First-principles data

According to revTPSS, the (100) facet of SnGeO₄ [Cmmm, orthorhombic] (thickness t = 12.9 Å) has an E_vac − E_VBM of 8.02 eV. According to vdW-DF-cx, the (112̄0) facet of In₅P₄Sb [R3m, rhombohedral] (thickness t = 8.5 Å) has an E_vac − E_VBM of 4.97 eV. At the LDA level, the (112̄0) facet of ZnHgSeTe [P3m1, trigonal] (thickness t = 4.3 Å) shows an E_vac − E_VBM of 5.73 eV. Experiment gives MgO (Fm-3m) an ionisation energy of 6.7 eV (MIES). At the rev-vdW-DF2 level, the (11-20) surface of wurtzite MgO [P63mc] (9.9 Å film) shows an E_vac − E_VBM of 5.90 eV. At the r2SCAN+D3(BJ) level, a sheet of beta-PbO [Pbcm] (3 layers) shows an E_vac − E_VBM of 4.93 eV. At the PBEsol level, the (001) facet of Sc₂YN₃ [Immm, orthorhombic] (thickness t = 9.8 Å) shows an E_vac − E_VBM of 3.63 eV. At the PBE level, the (010) facet of SnTiO₄ [Cmmm, orthorhombic] (thickness t = 13.4 Å) shows an E_vac − E_VBM of 7.27 eV. According to PBEsol, the (110) facet of SnPb₄Se₅ [I4/mmm, tetragonal] (thickness t = 6.1 Å) has an E_vac − E_VBM of 4.17 eV. According to BLYP, the (112̄0) facet of InScO₃ [R3c, rhombohedral] (thickness t = 8.1 Å) has an E_vac − E_VBM of 6.22 eV. As measured, GaN (P63mc) has an ionisation energy of 7.5 eV (p-type; sum of electron affinity and band gap). According to optB86b-vdW, the (110) facet of zinc-blende gallium(III) nitride (thickness t = 11.1 Å) has an E_vac − E_VBM of 5.97 eV. In experiments on ZnO (P63mc), the ionisation energy is 7.47 eV (valence band maximum relative to vacuum). According to PBE, the (001) surface of rock-salt ZnO [Fm-3m] (6.4 Å film) has an E_vac − E_VBM of 5.05 eV. As measured, Sn3N4 (Fd-3m) has an ionisation energy of 5.9 eV (film). At the PBEsol+D3(BJ) level, the (0001) facet of beta-tin(IV) nitride (thickness t = 8.6 Å) (remark: doubtful: the cell's symmetry or starting geometry may have kept it from a lower structure) shows an E_vac − E_VBM of 5.79 eV. At the r2SCAN+rVV10 level, a 2D form of SnGeBr₂I₂ [P2/m, monoclinic] (thickness of 2 layers) shows an E_vac − E_VBM of 5.99 eV. According to RPBE, the (112̄0) facet of alpha-germanium monotelluride [R3m, rhombohedral] (thickness t = 8.5 Å) has an E_vac − E_VBM of 4.76 eV. At the PBE level, the (100) surface of Ga2AlP2Sb [I-4m2] (8.1 Å film) shows an E_vac − E_VBM of 4.73 eV. At the r2SCAN+D3(BJ) level, a sheet of CdCl2 [R-3m] (1 layer) shows an E_vac − E_VBM of 8.36 eV. At the HSEsol level, a 2D form of germanium monoselenide (at an in-plane biaxial strain of +0.75%) shows an E_vac − E_VBM of 5.17 eV. According to LDA, the (0001) facet of scandium(III) oxide [R3̄c, rhombohedral] (thickness t = 4.7 Å) has an E_vac − E_VBM of 4.28 eV. At the HSE06@PBE level, the (112̄0) facet of In₃P₂As [P3m1, trigonal] (thickness t = 4.3 Å) shows an E_vac − E_VBM of 5.67 eV. At the PBE level, the (112̄0) facet of SnPb₄Se₄Te [R3m, rhombohedral] (thickness t = 6.5 Å) shows an E_vac − E_VBM of 4.40 eV. According to r2SCAN+D4, the (110) facet of sellaite (magnesium difluoride) (thickness t = 9.8 Å) has an E_vac − E_VBM of 9.21 eV. At the HSE06@PBE level, the (110) facet of SnSiGe₂ [I4̄2d, tetragonal] (film thickness: 6.3 Å, termination: H) shows an E_vac − E_VBM of 5.05 eV. At the HSE06@PBE level, the (100) facet of wurtzite-derived magnesium germanium nitride (thickness t = 13.9 Å) shows an E_vac − E_VBM of 5.75 eV. According to PBEsol, a 2D form of Sn₃S₄Se₂ (remark: doubtful) has an E_vac − E_VBM of 6.12 eV.